Simulation summary

## cubic HfNbCo<sub>2</sub> [Fm-3m, No. 225]
r2SCAN meta-GGA results
cell volume per atom: 15.2 Å³ per atom

## orthorhombic MgPt(CN)<sub>2</sub> [Immm, No. 71]
r2SCAN meta-GGA results
cell volume per atom: 13.6 Å³ per atom

## orthorhombic Na<sub>2</sub>NiTiO<sub>4</sub> [Pmma, No. 51]
r2SCAN meta-GGA results
cell volume per atom: 10.4 Å³ per atom

## CuBS2 [P-4m2]
r²SCANh results
cell volume per atom: 14.1 Å³ per atom

## monoclinic FeSiN<sub>2</sub> [Cc, No. 9]
r2SCAN meta-GGA results
cell volume per atom: 10.2 Å³ per atom

## tetragonal LaNd<sub>3</sub>Ge<sub>2</sub>S<sub>2</sub> [I4/mmm, No. 139]
r²SCAN+rVV10 results
cell volume per atom: 26.3 Å³ per atom

## monoclinic MnF<sub>3</sub> [C2/c, No. 15]
HSE06 hybrid DFT results
cell volume per atom: 13.6 Å³ per atom
experiment: volume 12.55 Å³/atom (diffraction)

## rhombohedral Fe<sub>3</sub>Ir<sub>2</sub> [R-3m, No. 166]
r2SCAN meta-GGA results
cell volume per atom: 13.2 Å³ per atom

## trigonal RbBiAl<sub>2</sub>O<sub>6</sub> [P312, No. 149]
r²SCAN+rVV10 results
cell volume per atom: 15.7 Å³ per atom

## orthorhombic MnCrS<sub>2</sub> [Pnnm, No. 58]
r2SCAN meta-GGA results
cell volume per atom: 16.8 Å³ per atom

## monoclinic MnO(OH) [Cm, No. 8]
DFT (PBEsol) results
cell volume per atom: 9.0 Å³ per atom
experiment: MnO(OH) (Pnma): volume 8.72 Å³/atom (diffraction)

## monoclinic Co<sub>3</sub>Mn<sub>2</sub>O<sub>6</sub>(OH)<sub>4</sub> [Cm, No. 8]
r²SCAN+rVV10 results
cell volume per atom: 7.6 Å³ per atom

## orthorhombic Hf<sub>2</sub>Co<sub>2</sub>In [Cmmm, No. 65]
r2SCAN meta-GGA results
cell volume per atom: 17.4 Å³ per atom

## orthorhombic UNpSe<sub>5</sub> [Pmmn, No. 59]
r2SCAN meta-GGA results
cell volume per atom: 23.5 Å³ per atom

## LuBiCl6 [P312]
HSE06 hybrid DFT results
cell volume per atom: 36.3 Å³ per atom

## rhombohedral Zr<sub>2</sub>MnFe<sub>3</sub> [R-3m, No. 166]
r2SCAN meta-GGA results
cell volume per atom: 15.1 Å³ per atom